Computed values

At the HISS level, a neutral Se monovacancy in a sheet of Bi2S2Se (35 atoms per supercell) shows a calculated largest energy gap near the Fermi level of 1.131 eV and a calculated gap between the highest occupied and lowest unoccupied levels of 0.887 eV.
According to HSE06, a neutral S monovacancy (4-fold site) in monoclinic ordered PbS0.75Te0.25 in Cm, monoclinic (32 atoms per supercell) has a calculated largest energy gap near the Fermi level of 0.363 eV and a calculated gap between the highest occupied and lowest unoccupied levels of 0.363 eV.
Experiment gives undoped YNbO4 (C2/c) an optical gap of 4.3 eV (luminescence excitation spectrum). At the PBEsol level, a Se substitutional on Nb in fergusonite yttrium niobate (1/4 substitution) (remark: doubtful) shows a calculated largest energy gap near the Fermi level of 1.829 eV.
Experimentally, undoped SiSe2 (phase not stated) has a band gap of 2.4 eV. At the PBEsol level, a Mn substitutional on Si in orthorhombic silicon diselenide (1/12 substitution) (remark: doubtful) shows a calculated largest energy gap near the Fermi level of 0.491 eV.
According to B1WC, hexagonal AgAuAl2O4 in P-6m2, hexagonal has a calculated largest energy gap near the Fermi level of 1.566 eV and a calculated gap between the highest occupied and lowest unoccupied levels of 1.566 eV.
At the HSE06 level, a neutral F monovacancy in monoclinic CaMgPO4F in C2/c, monoclinic (32 atoms per supercell) shows a calculated largest energy gap near the Fermi level of 4.067 eV, a calculated gap between the highest occupied and lowest unoccupied levels of 2.089 eV, a total spin moment per cell of 1 Bohr magnetons and a largest atomic spin magnetic moment of 0.050 Bohr magnetons.
According to WC, a Sb substitutional on Zn in triclinic barium zinc pyrophosphate in P-1, triclinic (1/4 substitution) (remark: doubtful) has a calculated largest energy gap near the Fermi level of 2.250 eV.
Measurements on Sn3O4 (P21/c) find a band gap of 2.46 eV (powder, nanostructure, UV-vis diffuse reflectance). According to mBEEF, Sn3O4 in P21/c has a calculated largest energy gap near the Fermi level of 2.394 eV and a calculated gap between the highest occupied and lowest unoccupied levels of 2.394 eV.